First-principles data

Q: What does HSE06 hybrid DFT give for SrNiTeO₆ [P312]?
A: The calculated min. direct gap is 3.29 eV.

Q: What does HSE06 hybrid DFT give for rhombohedral Bi2Te3 [R-3m]?
A: The calculated min. direct gap is 1.06 eV.
Experiment gives Bi2Te3 (R-3m) a smallest direct gap of 0.18 eV.

Task: estimate the HSE06 hybrid DFT result for Mg4ZnO5 [C2/m].
Answer: calculated min. direct gap 5.83 eV

Task: estimate the HSE06 hybrid DFT result for CsV₃O₈ [P2₁/m].
Answer: calculated min. direct gap 3.62 eV and calculated band gap with SOC 3.47 eV

Task: estimate the HSE06 hybrid DFT result for CaPdP₂O₇ [Imma].
Answer: calculated min. direct gap 2.39 eV

Q: What does HSE06 hybrid DFT give for BaCu2GeS4 [P3121]?
A: The calculated min. direct gap is 2.37 eV.
Measurements on BaCu2GeS4 (P3121) find a band gap of 2.47 eV (powder).

Q: What does HSE06 hybrid DFT give for MgCd₂ZnTe₄ [I4̄]?
A: The calculated min. direct gap is 2.05 eV, the mass density is 5.13 g/cc and the energy relative to competing phases is 6 meV atom⁻¹.

Task: estimate the HSE06 hybrid DFT result for RbY(TeO3)2 [Pnma].
Answer: calculated min. direct gap 4.29 eV and calculated band gap with SOC 4.28 eV

Q: What does HSE06 hybrid DFT give for Ba₃MoN₄ [Pbca]?
A: The calculated min. direct gap is 2.81 eV, the mass density is 5.44 g/cc and the energy relative to competing phases is -62 meV atom⁻¹.

Task: estimate the HSE06 hybrid DFT result for Hf3ZrO8 [I-42m].
Answer: calculated min. direct gap 6.19 eV

Task: estimate the HSE06 hybrid DFT result for Ti₃Sn₇O₂₀ [Cmmm].
Answer: calculated min. direct gap 3.70 eV and calculated band gap with SOC 3.71 eV

Task: estimate the HSE06 hybrid DFT result for Ag₂GaAlSe₄ [I4̄].
Answer: calculated min. direct gap 1.84 eV, mass density 5.23 g/cc and energy relative to competing phases 1 meV atom⁻¹

Q: What does r2SCAN meta-GGA give for pyrochlore Lu2Ti2O7 [Fd-3m]?
A: The calculated min. direct gap is 3.13 eV.

Task: estimate the HSE06 hybrid DFT result for Li₄Ni₃Ti₃O₇(TeO₆)(TeO₃) [Cm].
Answer: calculated min. direct gap 3.03 eV

Task: estimate the HSE06 hybrid DFT result for CaZn₂O₃ [Immm].
Answer: calculated min. direct gap 3.61 eV, mass density 5.24 g/cc and energy relative to competing phases 131 meV atom⁻¹

Task: estimate the HSE06 hybrid DFT result for Bi₃GaSe₆ [R3m].
Answer: calculated min. direct gap 0.83 eV